Calculated properties

OsPS (P21/c), temperature: 600 K | DFT (r2SCAN) | lattice thermal conductivity along the a axis within a single 100 nm grain 10 W/(m K) | κ_L ∥ b (within one 100 nm grain) 9.8 W/(m K) | single-grain lattice thermal conductivity κ_l (c axis, 100 nm grain) 11 W/(m K)
Ag2Co3O14P4 (P-1) | r²SCAN+U and HSE06 | band center of the strongest IR absorption 1048 1/cm | integrated intensity of the strongest infrared absorption band 1933 km/mol | total IR intensity 16158 km/mol | maximum polar-mode LO frequency ω_LO 1229 1/cm
Sr4Bi2O (I4/mmm) | HSE06 with spin–orbit coupling | thermopower of the undoped material at 600 K assuming DOS-proportional scattering -292 μV/K | thermopower of the undoped material at 900 K assuming DOS-proportional scattering -206 μV/K
SrRh2P2 (I4/mmm) | DFT (r2SCAN) | phonon cutoff energy 46 meV
BaGe3Mg4 (P4/mmm), conduction electrons | HSE06 with spin–orbit coupling | S (300 K, doping 1e+18 cm⁻³) 36 μV/K | S (300 K, doping 1e+19 cm⁻³) 33 μV/K | S (300 K, doping 1e+20 cm⁻³) -12 μV/K | S (300 K, doping 1e+21 cm⁻³) -20 μV/K
Si4Y5 (Pnma) | DFT (r2SCAN) | mean vibrational wavenumber of the Y sublattice 134 1/cm | mean vibrational wavenumber of the Si sublattice 243 1/cm
Ag2S4SiSr (I222) | DFT (r2SCAN) | volume per atom 22.0 Å³/atom
Mg3Pd2Sr2 (C2/m) | DFT (r2SCAN) | ħω_p 4.2 eV | v_F,rms 0.57 ×10⁶ m/s | electronic density of states N(E_F) for both spin directions 0.53 per eV per atom | electron–phonon coupling constant λ 0.27 | electron–phonon transport coupling constant λ_tr 0.26 | phonon energy ħω where cumulative λ_tr(ω) reaches λ_tr/2 11 meV
PbFCl-type lanthanum sulfofluoride | DFT (r2SCAN) | volume per atom 19.1 Å³/atom; vs lab value: volume 19.09 Å³/atom (diffraction)
Ca(HSeO3)2·H2O (P-1) | DFT (r2SCAN) | square root of the a-axis mean-square displacement of Se at 298 K 0.112 angstrom | b-axis RMS displacement of Se at 298 K 0.100 angstrom | rms vibrational amplitude of selenium in the c direction at 298 K 0.102 angstrom | square root of the a-axis mean-square displacement of O at 298 K 0.138 angstrom | b-axis RMS displacement of O at 298 K 0.129 angstrom | rms vibrational amplitude of oxygen in the c direction at 298 K 0.128 angstrom
Ag2Au3S3 (C2) | r²SCAN+rVV10 (remark: has imaginary modes; without LO-TO splitting) | highest optical phonon frequency at Γ 398 1/cm
B-diniobium pentoxide (C2/c) | DFT (r2SCAN) | square root of the a-axis mean-square displacement of Nb at 298 K 0.065 angstrom | b-axis RMS displacement of Nb at 298 K 0.063 angstrom | rms vibrational amplitude of niobium in the c direction at 298 K 0.061 angstrom | square root of the a-axis mean-square displacement of O at 298 K 0.080 angstrom | b-axis RMS displacement of O at 298 K 0.081 angstrom | rms vibrational amplitude of oxygen in the c direction at 298 K 0.083 angstrom